Within PBE0@PBE, AlGaN₂ (R3m, no. 160) (+4.5% shear strain between [11-20] and [1-100]) is found to have a computed bandgap of 4.49 eV.
AgNiSe₂S₂ (P2/m, no. 10) was studied in PBEsol, where its computed bandgap equals 0.00 eV.
Within PBE0@PBE, MoHfO₅ (Pm, no. 6) (+1.5% uniaxial strain along [100]) is found to have a computed bandgap of 3.07 eV.
Mo₃WS₆Se₂ (Pm, no. 6) was studied in PBE0@PBE, where its computed bandgap equals 2.02 eV.
Within HSE06, W₂SeTe₃ (P3m1, no. 156) (at 6 GPa) is found to have a computed bandgap of 0.72 eV.
CdPdO2 (Pmna) was studied in PBE, where its computed bandgap equals 0.82 eV.
SnGe₃ (P6₃mc, no. 186) (-1.5% uniaxial strain along [0001]) was studied in PBE, where its computed bandgap equals 0.00 eV.
Cs₂Ge₂Cl₃Br₃ (P4̄m2, no. 115) was studied in PBE, where its computed bandgap equals 0.88 eV.
Within PBE, wurtzite-derived magnesium germanium nitride is found to have a computed bandgap of 2.64 eV. Experimentally, MgGeN2 (Pna21) has a band gap of 4.28 eV (film, optical transmittance).
Within HSE06@PBE, Ga5AlP6 (P3m1) (-1% uniaxial strain along [1-100]) is found to have a computed bandgap of 2.02 eV.
wurtzite magnesium sulphide (P6₃mc, no. 186) was studied in HSE06, where its computed bandgap equals 4.45 eV.
ZrPbO₂Br₂ (P4mm, no. 99) was studied in GLLB-SC, where its computed bandgap equals 3.71 eV.
Within PBE, SnZrBa₂O₆ (P4/mmm, no. 123) (+1.5% biaxial strain in the (100) plane) is found to have a computed bandgap of 2.07 eV. Measurements on unstrained BaZr0.5Sn0.5O3 (alloy, Pm-3m) find a band gap of 4.2 eV (UV-vis diffuse reflectance at room temperature).
Al₂Ga₂InYN₆ (Cm, no. 8) was studied in HSE06@PBE, where its computed bandgap equals 2.75 eV.
Within r2SCAN, PdTh (Pnma, no. 62) (+0.5% biaxial strain in the (001) plane) is found to have a computed bandgap of 0.00 eV.
Within r2SCAN+D3(BJ)-ATM, zinc(II) oxide (+2% uniaxial strain along [1-100]) is found to have a computed bandgap of 1.22 eV. Experimentally, unstrained ZnO (P63mc) has a band gap of 3.37 eV (powder, 10 K, photoluminescence).
In₂Zr₃Na₃C₂ (P4̄m2, no. 115) was studied in r2SCAN, where its computed bandgap equals 0.00 eV.
Within LDA, InSc₆YN₈ (C2/m, no. 12) is found to have a computed bandgap of 0.33 eV.
Within HSE06, Ti₂PbSrO₆ (P4/mmm, no. 123) (-1.2% biaxial strain in the (001) plane) is found to have a computed bandgap of 3.15 eV. Measurements on Pb0.5Sr0.5TiO3 (alloy) find an optical gap of 3.55 eV (film).
Within PBE, Ru₃MoZr₂Si₃ (Amm2, no. 38) (+2% uniaxial strain along [100]) is found to have a computed bandgap of 0.00 eV.
Within optB86b-vdW, Al₃ScZn₂O₈ (R3̄m, no. 166) (+1.6% biaxial strain in the (0001) plane, other dimensions held) is found to have a computed bandgap of 3.53 eV.
Within PBE+D3(BJ), SiTeO₄ (Cmmm, no. 65) is found to have a computed bandgap of 0.44 eV.
V2WCN2 (Pm) was studied in SCAN, where its computed bandgap equals 0.00 eV.
Within HSEsol, ScAl2N3 (P63mc) (+3.38% shear strain between [1-100] and [11-20]) is found to have a computed bandgap of 4.47 eV.